Simulation summary

GGA-PBE predicts that Be6O3N2 (#160) has a B0 of 208 GPa.
an optimally tuned hybrid (PBE-based, with a spin-orbit correction) gives Sr2ZrTiO6 (#225) a calculated difference between the minimum direct gap and the fundamental gap with the optimally tuned hybrid functional of 0.00 eV.
r²SCAN+U fit to orders, Monte Carlo gives Ac2NiMnO6 (#87) (transition: Curie) a Curie temperature from energy mapping of 321 K.
r²SCAN predicts that BaXeF8 (#1) has a formation enthalpy of -1.76 eV per atom.
r²SCAN gives KNiRuF7 (Imma) a calculated minimum vertical gap between the valence and conduction bands of 0.85 eV.
GGA-PBE predicts that ErSi (#63) has a G of 67.1 GPa and a modulus of elasticity in tension of 163 GPa.
r²SCAN gives Fe2SiSe4 (#111) a net magnetic moment μ of 0.00 μB per atom.
r²SCAN+U gives Ti7F27 (#12) a formation enthalpy of -3.59 eV per atom.
HSE gives CaLa2PtO6 (P21/c) a calculated VBM–CBM gap of 4.12 eV.
r²SCAN gives KAu3Sn2 (#15) a net magnetic moment μ of 0.00 μB per atom.
GGA-PBEsol gives KTl2GaF6 (R-3) a calculated minimum vertical gap between the valence and conduction bands of 4.45 eV.
r²SCAN gives TlEuS2 (#166) a V/N of 27.1 Å3/atom.
HSE predicts that CaSnN2 (#166) has a calculated VBM–CBM gap of 2.84 eV. Experimentally, it has a band gap of 2.3 eV (UV-vis diffuse reflectance).
GGA-PBE gives LiFePd6 (#225) a maximum magnetic moment on an individual atom of 3.26 Bohr magnetons, a μ_0M_s of 0.43 T, an unsigned degree of spin polarisation at EF of 12 % and a magnetic energy difference ΔE = E_other − EFM (lowest-energy other order) of 68 meV per magnetic atom.
r²SCAN+U gives LiLa2MnO6 (#14) a V/N of 11.5 Å3/atom.
r²SCAN predicts that ScMoF6 (#225) has a calculated density of 3.17 g/cm^3, an E_hull (compound itself excluded from the hull) of 6 meV/atom and an atomisation energy per atom of 5.29 eV per atom.
r²SCAN+rVV10 gives Ag2ScInS4 (#156) a calculated density of 4.99 g/cm^3, an E_hull (compound itself excluded from the hull) of 11 meV/atom and an atomisation energy per atom of 4.17 eV per atom.
rev-vdW-DF2 gives Tl2GeBr6 (P-3m1) a calculated density of 5.76 g/cm^3 and an E_hull (compound itself excluded from the hull) of 57 meV/atom.
r²SCAN gives TlOCl (#59) a V/N of 22.0 Å3/atom.
GGA-PBE gives Cs2SiP2 (#72) a V/N of 34.3 Å3/atom. Experiment gives Cs2SiP2 (Ibam) a volume of 32.66 Å³/atom (diffraction).
r²SCAN predicts that HfSb2 (#129) has a V/N of 24.2 Å3/atom. As measured, HfSb2 (Pnnm) has a volume of 24.00 Å³/atom (diffraction).
r²SCAN gives K2Se2 (P-62m) a formation enthalpy of -1.12 eV per atom.
DFT-LDA predicts that FrLiMgI4 (#23) (compare: mixture) has a DFT-LDA atomic volume of 40.96 Å3/atom and a LDA formation energy of -1.214 eV per atom.
r²SCAN predicts that LiBiCr2O6 (#44) has a net magnetic moment μ of 0.40 μB per atom.
r²SCAN+U predicts that Ni7In2Si8O26 (#1) has a formation enthalpy of -2.33 eV per atom.
GGA-PBE predicts that Heusler compound Ru2CrSi has a net magnetic moment μ of 0.00 μB per atom.
r²SCAN predicts that GdLuPd2 (Fm-3m) has a maximum magnetic moment on an individual atom of 7.09 Bohr magnetons, a μ_0M_s of 0.00 T, an unsigned degree of spin polarisation at EF of 0.0 % and a magnetic energy difference ΔE = E_other − EFM (lowest-energy other order) of -8 meV per magnetic atom.
r²SCAN predicts that ZrAs (#194) has a calculated density of 6.59 g/cm^3, an E_hull (compound itself excluded from the hull) of 63 meV/atom, an atomisation energy per atom of 5.55 eV per atom and a N(EF) of 0.54 per eV per atom.
r²SCAN+D4 gives Ag2Se (P4/nmm) a formation enthalpy of -0.09 eV per atom. Measurements on Ag2Se (P212121) find a formation enthalpy of -9 kcal/mol (298 K).
r²SCAN gives K2CdAu2(CN)6 (#12) a calculated density of 3.60 g/cm^3, an E_hull (compound itself excluded from the hull) of 282 meV/atom and an atomisation energy per atom of 4.87 eV per atom.
r²SCAN gives K2SrOs2O7 (#139) a net magnetic moment μ of 0.00 μB per atom.
r²SCAN+rVV10 predicts that α-RuP4 (P21/c) has a calculated density of 4.85 g/cm^3, an E_hull (compound itself excluded from the hull) of 16 meV/atom and an atomisation energy per atom of 4.70 eV per atom. Experiment gives it a density of 4.86 g/cm³ (r (CdP4 type), 298 K, X-ray density).